crystal & symmetry & case & method & remark & result & expt. \\
\hline
Sb2Se2Te & R3m, no. 160 & -0.5% uniaxial strain along [0001] & r2SCAN0 & doubtful: the step to a band edge, which was taken from another method's bands, may not hold here & calculated smallest direct gap 0.781 eV & - \\
Mg2Zn3Se5 (magnesium zinc selenide) & R3m, no. 160 & - & PET-MAD-S 1.6 (machine-learned potential) & - & volume 24.1 Å³ per atom & - \\
Nb-Au-Al compound NbAuAl & P6_3/mmc, no. 194 & - & r²SCAN & - & formation energy -0.33 eV per atom & - \\
CsKPt3Se4 (cesium potassium platinum selenide) & Fmm2, no. 42 & - & SevenNet-l3i5 (machine-learned potential) & - & transverse speed of sound in a polycrystal 0.828 km/s; elastic Debye temperature 88.56 K & - \\
Ti2RhPtGa2 & P-6m2 & - & OFR2 & - & density of states within about 0.2 eV of the Fermi level 0.600 states/eV per atom & - \\
Li-Zr-Ir-Sn compound LiZrIrSn & F-43m, no. 216 & - & WC & - & calculated band gap 1.50 eV & - \\
Ag2SnCdCl6 (silver tin cadmium chloride) & R3, no. 146 & - & MACE-MPA-0 (machine-learned potential) & - & formation energy -0.91 eV per atom & - \\
Sn2As2Te5 & Cm & - & HSE & - & formation energy -0.06 eV per atom & - \\
Cs3RbNa2P2 (cesium rubidium sodium phosphide) & P3m1, no. 156 & - & r²SCAN & - & lowest optical phonon at the zone centre (negative if imaginary) 33.13 cm⁻¹ & - \\
Ti-Nb-Sn compound Ti2NbSn & Fm-3m, no. 225 & - & rMS-RPBEl & - & formation energy -0.31 eV per atom & - \\
In2Ge2O7 & Fd-3m, no. 227 & - & HLE16 & - & mean electronic relative permittivity 3.998; long-wavelength refractive index (mean over directions) 1.999; birefringence (extraordinary less ordinary index) 0.000 & - \\
CaZrV2O8 & I-4m2 & - & GGA-PBEsol & without LO-TO splitting & highest zone-center phonon 905 cm⁻¹ & - \\
Rb2KIrCl6 (rubidium potassium iridium chloride) & I4/m, no. 87 & - & GGA-PBEsol & without LO-TO splitting & highest zone-center phonon 338 cm⁻¹ & - \\
Sc2InAlN4 & P4mm & - & SCAN & - & calculated band gap 0.61 eV & - \\
AgGaO2 (silver gallium oxide) & I-42d, no. 122 & - & PET-OMAD-S (machine-learned potential) & without LO-TO splitting & highest zone-center phonon 713 cm⁻¹ & AgGaO2 (3-layer polytype, R-3m): highest zone-centre phonon = 674 cm⁻¹ (powder, Raman) \\
InAsO4 & I4_1/a, no. 88 & - & GGA-PBEsol & - & electron effective mass 0.20 electron masses & - \\